DFT results

SrBi2O6 (P-31m, #162), uniaxial strain ∥ [0001]: -3% by MACE-MPA-0 (machine-learned potential) => lowest optical phonon frequency at Γ (imaginary shown as negative) 77.97 cm^-1
Cu3V2CoO6 (C2) by PBE+U => maximum site-projected spin moment 2.700 μB
Pb2HfNbO6 (P4/mmm, #123), under an applied pressure of 9 GPa by DFT-PBEsol => calculated bandgap energy 0.00 eV
YGaAlN3 (P21, #4) by SevenNet-l3i5 (machine-learned potential) => formation energy from the elements -1.13 eV/atom
RuNiAl4 (R-3m, #166), +3% equibiaxial strain in (10-10) by DFT-PBEsol => electronic density of states near the Fermi level (within about 0.2 eV) 0.542 states/eV per atom, strain energy Es 14.79 meV/atom, average in-plane stress (tensile positive) 4.980 GPa
Pd6GeSi2 (P-6, #174), under an applied pressure of 6 GPa by DFT-PBEsol => electronic density of states near the Fermi level (within about 0.2 eV) 0.224 states/eV per atom
ThCr2Si2-type BaPd2As2 (I4/mmm) by DFT (LDA) => density of states at the Fermi level 0.430 states/eV per atom
TlGaAlSb3 (Imm2, #44) by DFT-PBEsol => calculated density 5.885 g cm⁻³, average nearest-neighbor distance 2.702 Å, lattice parameter a 4.445 Å, lattice constant b 4.454 Å, c 18.99 Å, mean distance between the thallium site and the 4 closest atoms 2.838 Å
wurtzite ZnTe (P63mc) by PET-MAD-S 1.6 (machine-learned potential) (remark: without LO-TO splitting) => top zone-centre optical mode 180 cm^-1 [measured: ZnTe (zinc blende, F-43m): highest zone-centre phonon = 177 cm⁻¹ (single crystal, 300 K, off-resonance Raman)]
HfZrO4 (Cmmm, #65) by PBE0@PBE => calculated bandgap energy 6.47 eV
defect chalcopyrite HgGa2Se4 by PW91 => formation energy from the elements -0.62 eV/atom
Ba4PbTi5O15 (P4/mmm, #123), uniaxial strain ∥ [110]: -1.5% by DFT-r2SCAN => lattice parameter a 3.962 Å, c 20.02 Å, calculated density 6.532 g cm⁻³, average nearest-neighbor distance 2.142 Å, shortest Ti–neighbor distance in the first coordination shell 1.957 Å, distance from Ti to its farthest first-shell neighbor 2.015 Å
tetragonal perovskite BaPbO3 by MACE-MPA-0 (machine-learned potential) => formation energy from the elements -1.85 eV/atom
W6GaAl (Pm-3), +1.2% uniaxial strain along [110] by DFT-PBEsol => calculated density 16.30 g cm⁻³, average nearest-neighbor distance 2.549 Å, shortest Ga–neighbor distance in the first coordination shell 2.763 Å, distance from Ga to its farthest first-shell neighbor 2.796 Å, mean strain normal to the load axis -0.344 %
fluorite-type SiO2 (Fm-3m) by DFT-r2SCAN => average volume per atom 7.7 A^3/atom [measured: SiO2 (P3221): volume = 12.56 Å³/atom (298 K, diffraction)]
Zr3Se4Te2 (C2/m, #12), under an applied pressure of 1.5 GPa by optB88-vdW (remark: doubtful) => electronic density of states near the Fermi level (within about 0.2 eV) 0.127 states/eV per atom
δ-MoN (P63mc, #186), input structure in space group P63mc by DFT-r2SCAN => electronic density of states near the Fermi level (within about 0.4 eV) 0.375 states/eV per atom
MoSeTe (P63mc), +0.5% biaxial strain in the (0001) plane by rev-vdW-DF2 => average volume per atom 23.1 A^3/atom
antifluorite Li2Se (Fm-3m) by GW (G₀W₀@PBE) => calculated bandgap energy 4.47 eV
Ti2Nb3VN6 (P3m1, #156) by DFT-PBEsol => electronic density of states near the Fermi level (within about 0.4 eV) 0.494 states/eV per atom
MgZnO2 (R-3m) by rigid-ion Morse (force field) => average volume per atom 9.3 A^3/atom
AlGaN2 (P3m1, #156) by DFT-PBE => average volume per atom 11.2 A^3/atom
InBP2 (P3m1, #156) by DFT (LDA) (remark: without LO-TO splitting) => top zone-centre optical mode 711 cm^-1
SrVPb2 (I4/mmm, #139) by DFT-PBEsol => lowest optical phonon frequency at Γ (imaginary shown as negative) -54.03 cm^-1